When Ca3O2Se (space group I4/mmm, #139) is calculated with DFT (PBEsol) (remark: without LO-TO splitting), the top optical phonon is 414 cm-1.
When Ba2CuWO6 (barium copper tungsten oxide) (space group P4/mmm, #123) (P4/mmm ordering, 67% unlike pairs) is calculated with DFT (PBEsol) (remark: doubtful), the density of states within about 0.4 eV of the Fermi level is 0.241 states/eV per atom and the energy relative to the Fm-3m order is 44.86 meV/atom.
We ran PET-OMAD-S (machine-learned potential) on InGaSb2 (space group P3m1) (-3% uniaxial strain along [11-20], other dimensions held) and found that its lowest optical phonon at the zone centre (negative if imaginary) is 30.03 cm⁻¹.
When ScLaCrGa6 (space group F-43m) is calculated with PET-OMat-S (machine-learned potential), the bulk modulus is 80 GPa.
We ran DFT (PBE) on CuAu-ordered Ga2PAs (in the unit cell of Al2PAs) (remark: doubtful) and found that its static permittivity is 14.8.
We ran DFT (PBEsol) on Ga2NSb (space group P3m1, #156) and found that its volume is 18.6 Å³/atom.
When KFeF3 (space group P4/mmm) is calculated with optB88-vdW, the volume is 13.9 Å³/atom. When KFeF3 (Pm-3m) is measured, the volume is 13.98 Å³/atom (diffraction).
When Mg2HgZn3S6 (magnesium mercury zinc sulfide) (space group P3m1, #156) is calculated with DFT (PBEsol), the calculated smallest direct gap is 1.048 eV.
When Li2AgSb (lithium silver antimonide) (space group Fm-3m, #225) is calculated with PET-MAD-S 1.6 (machine-learned potential), the volume is 17.6 Å³/atom. In the lab, Li2AgSb (F-43m) shows a volume of 17.83 Å³/atom (diffraction).
When In2Al2PBi3 (space group Pmm2, #25) (+2.4% (010) biaxial strain) is calculated with PBE0, the calculated band gap is 0.00 eV.
We ran DFT (PBE) on H4MnO2BrCl (space group Cm) and found that its volume is 15.3 Å³/atom.
We ran HSE06@PBE on InAlN2 (indium aluminum nitride) (space group P-6m2, #187) (under 16 GPa pressure) and found that its calculated smallest direct gap is 2.954 eV. As measured, Al0.5In0.5N (alloy, wurtzite, P63mc) has an optical gap of 2.56 eV (film, sputtered on sapphire, degenerate n-type 10^20-10^21 cm-3, Burstein-Moss shifted).
When La3Pt3As4 (lanthanum platinum arsenide) (space group I-43d, #220) is calculated with DFT (r2SCAN), the lattice constant a is 9.669 Å, the density is 9.563 g/cm³ and the mean distance to the nearest neighbour is 2.772 Å.
We ran PET-MAD-S 1.6 (machine-learned potential) on Si4Ge3Sn (space group Pm) (-0.75% biaxial strain in the (100) plane) and found that its volume is 22.4 Å³/atom.
When Ba2ZrSnO6 (barium zirconium tin oxide) (space group P4/mmm, #123) is calculated with WC, the volume is 14.5 Å³/atom.
We ran DFT (r2SCAN) on titanium aluminide (space group P-6m2, #187) (ε_biax = +1.6% in the (11-20) plane, all other strains zero) and found that its calculated band gap is 0.00 eV. When unstrained TiAl (phase not stated) is measured, the band gap is 0 eV (metallic, no gap).
When orthorhombic nickel germanide is calculated with DFT (PBE), the lattice constant a is 5.390 Å, the lattice constant b is 3.484 Å, the lattice constant c is 5.835 Å, the density is 7.960 g/cm³, the mean distance to the nearest neighbour is 2.352 Å and the shortest distance from Ge to its first shell of neighbours is 2.352 Å. In the lab, NiGe (Pnma) shows a = 5.4, b = 3.45, c = 5.85 Å (powder, X-ray diffraction, on the paper's own axes).
When LuS2 (lutetium sulfide) (space group P4/nmm, #129) is calculated with DFT (r2SCAN), the density of states within about 0.2 eV of the Fermi level is 0.122 states/eV per atom.
When Sc2In2AlN5 (scandium indium aluminum nitride) (space group Imm2, #44) (+6.75% shear deformation between [100] and [010]) is calculated with DFT (PBE), the calculated smallest direct gap is 1.139 eV.
We ran optB88-vdW+U on MoSeO4 (space group P2/m) (at 7.5 GPa) and found that its density of states within about 0.4 eV of the Fermi level is 0.125 states/eV per atom and its largest spin moment on one atom is 1.693 μB.
When V3Al2N (vanadium aluminum nitride) (space group P4132, #213) is calculated with MACE-MPA-0 (machine-learned potential), the volume is 12.2 Å³/atom.
When PbZnS2 (space group R-3m) is calculated with DFT-LDA (remark: without LO-TO splitting), the top optical phonon is 323 cm-1.
We ran DFT (PBE) on Ta2O5 (space group Pmmn) (+0.75% biaxial strain in the (100) plane) and found that its longest distance from O to its first shell of neighbours is 2.241 Å and its strain normal to the (100) plane is -0.574 %.
When WMo3S8 (tungsten molybdenum sulfide) (space group P-6m2, #187) (-0.8% (0001) biaxial strain) is calculated with rVV10, the lattice constant a is 3.189 Å, the lattice constant c is 24.97 Å, the density is 5.499 g/cm³, the mean distance to the nearest neighbour is 2.431 Å, the shortest distance from S to its first shell of neighbours is 2.429 Å and the longest distance from S to its first shell of neighbours is 2.435 Å.